Calculated properties

With r2SCAN+U, we obtain for tetragonal V₂Sr₃O₇ (I4/mmm) a bulk modulus of 152 GPa.

Calculations on tetragonal Pt₄Co (I4/mmm) with r²SCAN yield a bulk modulus of 254 GPa.

Calculations on β-HBO₂ with r2SCAN+rVV10 yield a bulk modulus of 32 GPa.

Calculations on orthorhombic MoCa₂O₄ (Pbca) with r²SCAN yield a bulk modulus of 144 GPa.

Calculations on V6CoNi (Pm-3) with r²SCAN yield a bulk modulus of 222 GPa.

With r²SCAN, we obtain for trigonal Pb₂BaCl₆ (P3̄1m) a bulk modulus of 24 GPa.

With r2SCAN+rVV10, we obtain for CuS2 (Pnnm) a bulk modulus of 92 GPa. In experiments on CuS2 (Pa-3), the bulk modulus is 99 GPa (powder, synchrotron X-ray diffraction in a diamond anvil cell to 29.6 GPa).

Calculations on hexagonal Cu₅Ca (P6/mmm) with r²SCAN yield a bulk modulus of 104 GPa.

With r²SCAN, we obtain for Ra4Nb4O11 (P4/mmm) a bulk modulus of 156 GPa.

Calculations on tetragonal Cd₄TeSeS₂ (I4̄2m) with r2SCAN+rVV10 yield a bulk modulus of 55 GPa.

With r²SCAN, we obtain for hexagonal La₅Sb₃ (P6₃/mcm) a bulk modulus of 55 GPa.

Calculations on trigonal Sr₂TeF₂ (P3̄m1) with r²SCAN yield a bulk modulus of 46 GPa.

Calculations on ZrMoN2 (P63/mmc) with r²SCAN yield a bulk modulus of 289 GPa.

With r²SCAN, we obtain for orthorhombic CoTiZr (Imma) a bulk modulus of 126 GPa.

Calculations on Rb2AsCl5 (P21/c) with r2SCAN+rVV10 yield a bulk modulus of 17 GPa.

Calculations on monoclinic Ni₂NbSe₃ (P2₁/m) with r²SCAN yield a bulk modulus of 31 GPa.

With r²SCAN, we obtain for CaGdO2 (R-3m) a bulk modulus of 135 GPa.

With r²SCAN, we obtain for monoclinic HgAg₂SiSe₂S₂ (C2) a bulk modulus of 49 GPa.

With r2SCAN+U, we obtain for rhombohedral CaMnTi₈P₁₂O₄₈ (R3̄) a bulk modulus of 88 GPa.

Calculations on rhombohedral LiNO₃ (R3̄c) with r²SCAN yield a bulk modulus of 46 GPa. Measurements on LiNO3 (R-3c) find a bulk modulus of 40 GPa.

With r2SCAN+rVV10, we obtain for hexagonal CaB₂C₆ (P6/mmm) a bulk modulus of 143 GPa.

With r²SCAN, we obtain for brownmillerite In₂Ba₂O₅ a bulk modulus of 103 GPa.

Calculations on rhombohedral Ni₃MgH₆ (R3̄m) with r²SCAN yield a bulk modulus of 135 GPa.

Calculations on villiaumite (NaF) with r²SCAN yield a bulk modulus of 55 GPa. When it is measured, the bulk modulus is 48.5 GPa.

With r²SCAN, we obtain for orthorhombic Rb₂As₃ (Fmmm) a bulk modulus of 15 GPa.

Calculations on Cs2Pd3 (R-3m) with r²SCAN yield a bulk modulus of 18 GPa.

Calculations on trigonal Ti₃ZrAs₄ (P3m1) with r²SCAN yield a bulk modulus of 126 GPa.

Calculations on NiAlTeO6 (P1) with r2SCAN+U yield a bulk modulus of 125 GPa.

Calculations on Ir3Zn2Si (P-3m1) with r²SCAN yield a bulk modulus of 259 GPa.

Calculations on tetragonal SnGa₂CdAs₄ (I4̄2m) with r²SCAN yield a bulk modulus of 63 GPa.

With r2SCAN+U+rVV10, we obtain for monoclinic TiF₃ (C2/c) a bulk modulus of 29 GPa.

Calculations on hexagonal TcBaO₃ with r²SCAN yield a bulk modulus of 141 GPa.